First-principles data

crystal	symmetry	case	method	remark	result	measured
Al2GaInO6	Cm, monoclinic	+1% biaxial strain in the (001) plane	GLLB-SC	-	CBM effective mass 0.36 m_0	-
InAlPAs	R3m, rhombohedral	-	LDA	-	CBM effective mass 0.09 m_0	-
Sn2GeSi7	Imm2	-	PET-MAD-S 1.6 (machine-learned potential)	-	enthalpy of formation 0.10 eV/atom	-
Sb2Se3 (antimony(III) selenide)	Pnma, orthorhombic	+2% biaxial strain in the (100) plane	PBE+D3(BJ)	-	unit-cell edge length a 11.48 Å; b lattice parameter 4.067 Å; unit-cell edge length c 11.55 Å; density 5.915 g/cc; average distance from each atom to its closest neighbor 2.686 Å; shortest bond length from Sb to its first coordination sphere 2.631 Å	Sb2Se3 (Pnma): a = 11.68, b = 3.98, c = 11.58 Å (diffraction, on the paper's own axes); unstrained Sb2Se3 (orthorhombic, Pnma): density 5.84 g/cm³
GaCd2AgS4	Pmn21, orthorhombic	-	PET-OMAD-S (machine-learned potential)	-	mean atomic volume 22.8 A^3/atom	volume 23.30 Å³/atom (293 K, diffraction)
Zr2S3Se	P3m1	-	PET-OMat-S+D3(BJ) (machine-learned potential)	-	lowest optical phonon frequency at Γ (imaginary shown as negative) 33.74 1/cm	-
Nb5Se4	I4/m, tetragonal	-	LDA	doubtful: it includes the strain energy of another functional's geometry	enthalpy of formation -0.75 eV/atom	-
Al3GaO6	R3, rhombohedral	-	GGA-PBEsol	-	directional harmonic mean hole mass ⟨1/m_h*⟩⁻¹ 1.753 m_0	-
Hf3SnSe8	P-4, tetragonal	-	GGA-PBEsol	-	mean atomic volume 30.8 A^3/atom	-
Na2TaNbO6	R3	+1% biaxial strain in the (0001) plane	CHGNet 0.3.0 (machine-learned potential)	-	mean atomic volume 12.6 A^3/atom	-
AsGa2Al5N8	P-42m, tetragonal	-	PET-MAD-S 1.6 (machine-learned potential)	-	mean atomic volume 11.1 A^3/atom	-
Ta2W3C2N3	P3m1	-0.5% biaxial strain in the (0001) plane	GGA-PBEsol	-	mean atomic volume 10.3 A^3/atom	-
InGaTe2	I222	+1.2% biaxial strain in the (001) plane	PET-MAD-S 1.6 (machine-learned potential)	-	mean atomic volume 31.4 A^3/atom	-
Sn2SbAsTe5	P3m1, trigonal	-	rev-vdW-DF2	-	enthalpy of formation -0.16 eV/atom	-
VCdO3	Pnma, orthorhombic	-	r²SCAN	-	net magnetization 0.20 Bohr magnetons per atom	net moment 0.2 μB/atom (roughly, at 2 K, by SQUID magnetometry, on a polycrystal)
AlNaSi	P4/nmm, tetragonal	-	GGA-PBEsol	doubtful	mean density of states in a window of roughly ±0.2 eV centred on E_F 0.140 states/eV per atom	-
Zn6B2C3O3	Pmm2, orthorhombic	at 12 GPa	PET-OMat-S (machine-learned potential)	doubtful: it relaxed to a cell whose proportions differ from the given one's by over 8%	mean atomic volume 9.8 A^3/atom	-
AlInN2	P3m1, trigonal	-1% biaxial strain in the (0001) plane	GGA-PBE	-	strain energy 2.625 meV/atom; mean in-plane stress (negative in compression) -3.146 GPa	-
GeSi4	R3m, rhombohedral	-2.25% uniaxial strain along [11-20]	GGA-PBEsol	-	mean lateral strain ε_lat 0.472 %	-
GeSiO4	P21	+1.6% uniaxial strain along [001]	RPBE+D3	-	CBM effective mass 0.64 m_0	-
PbSiI6	C2, monoclinic	-	B3PW91	-	computed band gap 1.63 eV	-
WSi2O6	C222	-	LDA	doubtful: the gap is so narrow that the bands may be inverted	CBM effective mass 1.25 m_0	-
SnIn2Pd9	P-3m1, trigonal	-	PET-OMat-S (machine-learned potential)	-	G_VRH 40.42 GPa; isotropic Young's modulus in the Voigt–Reuss–Hill (VRH) scheme 110.7 GPa; elastic tensor component C11 211.9 GPa; elastic tensor component C12 112.4 GPa; elastic tensor component C13 98.59 GPa; elastic tensor component C33 225.5 GPa	-
Ta2O5 (tantalum(V) oxide)	Pmmn, orthorhombic	-0.5% biaxial strain in the (100) plane	PET-OMat-S (machine-learned potential)	-	mean atomic volume 14.0 A^3/atom	unstrained Ta2O5 (Pmmm): volume 12.73 Å³/atom (diffraction)